Simulation summary

Compound  Space group  Case  experimental value  Method  Volume per atom [Å³/atom]
Ge2Li4OS5  Cm  -  -  SevenNet-0 (machine-learned potential)  18.7
Zr4Ir3RhPt4Zn4  P-43m  -  -  MACE-MPA-0 (machine-learned potential)  16.3
ordered Sr0.25Ca0.75O  Pm-3m  -  -  WC  14.5
C5Si5Sn6  P3m1  -  -  MACE-MPA-0 (machine-learned potential)  18.7
VCoGe  P-43m  -  -  PET-OMat-S (machine-learned potential)  14.6
KRhSe2  R-3m  under uniaxial strain of -2% in the [0001] direction  -  PBEsol  22.0
WCo2Al3  P4/mmm  -  -  r2SCAN  12.6
BaPbTe2  P4/mmm  -  -  SCAN  39.4
Co3Au3Sn2  Pm  -  -  PBEsol  15.6
Al2Cu2InSc2Sn  Cmmm  +1.5% (100) biaxial strain  -  PET-MAD-S 1.6 (machine-learned potential)  18.1
LaZn5  F-43m  -  LaZn5 (P6/mmm): volume = 18.36 Å³/atom (296 K, diffraction)  BEEF-vdW  19.9
C4H4N6S2  C2/c  -  volume = 11.82 Å³/atom (293 K, diffraction)  r²SCAN+rVV10  11.2
C18H12N4  P-1  -  volume = 11.19 Å³/atom (295 K, diffraction)  PET-OMat-S+D3(BJ) (machine-learned potential)  10.6
AuFeZr2  Pmc2_1  -  -  PET-OMat-S (machine-learned potential)  18.6
BrIO8Rb2  I-4m2  -  -  MACE-MPA-0+D3(BJ) (machine-learned potential)  20.2
AlGa3Li4O8  P1  -  -  PBEsol  10.6
Br6PtSr  R-3m  -  -  PET-OMat-S+D3(BJ) (machine-learned potential)  33.0
Cd3HgS2Te2  Pmm2  -  -  Stillinger-Weber (force field)  29.1
Al3Au2Zn  Pn-3m  -  -  r2SCAN  18.1
GdBi2O4Cl  P4/mmm  -3% biaxial strain in the (001) plane  unstrained GdBi2O4Cl (P4/mmm): volume = 16.75 Å³/atom (diffraction)  MACE-MPA-0 (machine-learned potential)  17.0
Ni2RhZr5  P-4m2  -  -  GAM  18.7
C6H2Br2N2O  P2_12_12_1  -  volume = 13.87 Å³/atom (200 K, diffraction)  rVV10  13.8
Co4IrPd3  Immm  -  -  MACE-MPA-0 (machine-learned potential)  13.2
Ge2SSe3Sn2  I4/mmm  at a pressure of 3 GPa  -  r2SCAN  23.0
Zr3TiSe8  Cmmm  -  -  r2SCAN  25.8
CsHgScCl6  P312  -  -  PET-OMat-S (machine-learned potential)  35.2
Al6BAs7  R3m  -  -  PBEsol  21.6
C16H10ZnN4S4  C2  -1% (010) biaxial strain  -  rVV10  11.9
ordered Zr0.75Hf0.25O2  Pmm2  -  -  MACE-MPA-0 (machine-learned potential)  11.7
GaInSb7Ti5  R3m  -  -  r2SCAN  26.2
IrNi7  Fm-3m  +3% uniaxial strain along [001]  -  PBEsol  11.0
CrMo2N4Ru  P3m1  P3m1-ordered, unlike-pair fraction 9%  -  PET-OMat-S (machine-learned potential)  9.8